Simulation summary

DFT-PBEsol gives orthorhombic K₃TaNb₂O₉ (#65) (-0.5% uniaxial strain along [010]) (remark: doubtful) a hole conductivity effective mass (directional harmonic mean) of 1.442 m₀.

DFT-PBE gives α-HFeO₂ a hole conductivity effective mass (directional harmonic mean) of 1.441 m₀ and a largest atomic spin magnetic moment of 3.665 μ_B. In the lab, it shows an ordered moment of 4.45 μB (powder, for Fe, neutron diffraction).

DFT-PBEsol gives rhombohedral InGaS₃ (#155) a hole conductivity effective mass (directional harmonic mean) of 0.623 m₀.

MS2 predicts that trigonal Al₃P₂As (#156) has a hole conductivity effective mass (directional harmonic mean) of 0.355 m₀.

DFT-PBEsol predicts that monoclinic yttrium orthoniobate (YNbO₄) (#14) has a hole conductivity effective mass (directional harmonic mean) of 4.285 m₀.

PBEsol+D4 gives trigonal elemental selenium (Se) (#152) (remark: doubtful: the gap is so narrow that the bands may be inverted) a hole conductivity effective mass (directional harmonic mean) of 0.125 m₀. Experimentally, Se (P3121) has a hole mass of 1.4 m_e (trigonal, density-of-states).

r2SCAN+D3(BJ) predicts that WMo3S6Se2 (Cm) (+1.5% biaxial strain in the (100) plane) has a hole conductivity effective mass (directional harmonic mean) of 0.713 m₀, a strain energy of 6.755 meV per atom and an average in-plane normal stress (+ tensile, − compressive) of 3.953 GPa.

RPBE predicts that tetragonal YGaAl₂N₄ (#111) (+5.4% shear strain between [110] and [001]) has a hole conductivity effective mass (directional harmonic mean) of 1.775 m₀.

DFT-PBE gives hexagonal caesium magnesium chloride (+1.5% uniaxial strain along [0001], other dimensions held) a hole conductivity effective mass (directional harmonic mean) of 2.396 m₀, a strain energy of 0.824 meV per atom and a stress along the uniaxial loading direction (positive for tension) of 0.713 GPa.

DFT (LDA) gives rhombohedral Mg₂AsI (#160) (remark: doubtful) a hole conductivity effective mass (directional harmonic mean) of 0.303 m₀.

AM05 gives monoclinic ordered CaI₀.₂₅Br₁.₇₅ (#8) a hole conductivity effective mass (directional harmonic mean) of 1.601 m₀.

GLLB-SC gives orthorhombic Pb₃ZrTi₂O₉ (#25) (remark: doubtful) a hole conductivity effective mass (directional harmonic mean) of 0.617 m₀.

DFT (LDA) gives monoclinic Mg₂GeSiN₄ (#7) a hole conductivity effective mass (directional harmonic mean) of 1.610 m₀.

DFT-PBEsol predicts that orthorhombic Sc₂InAl₂N₅ (#71) (-1.5% uniaxial strain along [100]) has a hole conductivity effective mass (directional harmonic mean) of 0.504 m₀, a strain energy of 3.198 meV per atom and a stress along the uniaxial loading direction (positive for tension) of -6.419 GPa.

DFT (LDA) gives monoclinic In₂Al₂S₃Se (#6) (+1.5% biaxial strain in the (010) plane) a hole conductivity effective mass (directional harmonic mean) of 0.565 m₀.

PBE+D3(BJ)+SOC predicts that CdMgBr2I2 (Pmm2) (remark: doubtful) has a hole conductivity effective mass (directional harmonic mean) of 0.770 m₀.

DFT-r2SCAN predicts that tetragonal K₃TaO₈ (#121) (-1.6% biaxial strain in the (001) plane) (remark: doubtful) has a hole conductivity effective mass (directional harmonic mean) of 3.707 m₀.

DFT-PBEsol gives orthorhombic Cd₂ZnS₂Se (#44) a hole conductivity effective mass (directional harmonic mean) of 0.244 m₀.

DFT-r2SCAN gives Cu3NbSe3S (R3m) (+2% biaxial strain in the (11-20) plane) a hole conductivity effective mass (directional harmonic mean) of 0.670 m₀, a strain energy of 4.236 meV per atom and an average in-plane normal stress (+ tensile, − compressive) of 1.490 GPa.

DFT (LDA) gives rhombohedral magnesium germanium nitride (MgGeN₂) (#160) (remark: doubtful) a hole conductivity effective mass (directional harmonic mean) of 0.459 m₀.

DFT-PBEsol gives a 2D sheet of indium(II) sulfide (InS) (remark: doubtful) a hole conductivity effective mass (directional harmonic mean) of 5.115 m₀.

DFT-PBE gives GeSi5C6 (P31m) (+1% biaxial strain in the (10-10) plane) a hole conductivity effective mass (directional harmonic mean) of 0.632 m₀, a strain energy of 3.042 meV per atom and an average in-plane normal stress (+ tensile, − compressive) of 5.090 GPa.

DFT-PBEsol gives rhombohedral SrCdSn₂O₆ (#146) a hole conductivity effective mass (directional harmonic mean) of 2.165 m₀.

GLLB-SC gives monoclinic GaAlO₃ (#4) (+1.5% uniaxial strain along [100]) (remark: doubtful) a hole conductivity effective mass (directional harmonic mean) of 5.835 m₀.